First-principles data

Q: What does r2SCAN+rVV10 give for pyrite-type SiN₂?
A: The bulk modulus B is 355 GPa.
In experiments on SiN2 (Pa-3), the bulk modulus is 354 GPa.

Task: estimate the DFT (r2SCAN) result for SrCa3CdO5 in Cm.
Answer: bulk modulus B 114 GPa

Q: What does r2SCAN+rVV10 give for BiCuI4 in P4122?
A: The bulk modulus B is 22 GPa.

Task: estimate the r2SCAN+D4 result for Y2O2(CO3) in Cmcm.
Answer: bulk modulus B 137 GPa

Task: estimate the r2SCAN+rVV10 result for Cs₇Zn₁₂GaSe₁₆ in P1.
Answer: bulk modulus B 27 GPa

Q: What does DFT (r2SCAN) give for BaTi₃N₄ in P4/nmm?
A: The bulk modulus B is 142 GPa.

Task: estimate the r2SCAN+rVV10 result for Sr2BiO4 in Pbam.
Answer: bulk modulus B 103 GPa

Task: estimate the r2SCAN+rVV10 result for CaPbTe₂ in I4₁/amd.
Answer: bulk modulus B 43 GPa

Task: estimate the DFT (LDA) result for platinum.
Answer: bulk modulus B 308 GPa
Experiment gives it a bulk modulus of 273 GPa (300 K, isothermal, Vinet equation-of-state fit to shock and static data).

Q: What does DFT (r2SCAN) give for LiTi₉Ta₄NS₂₅ in P3?
A: The bulk modulus B is 33 GPa.

Q: What does DFT (r2SCAN) give for Lu5TaN6 in C2/m?
A: The bulk modulus B is 213 GPa.

Q: What does DFT-PBEsol give for Co2Ga2SnGe in R3m?
A: The bulk modulus B is 126 GPa.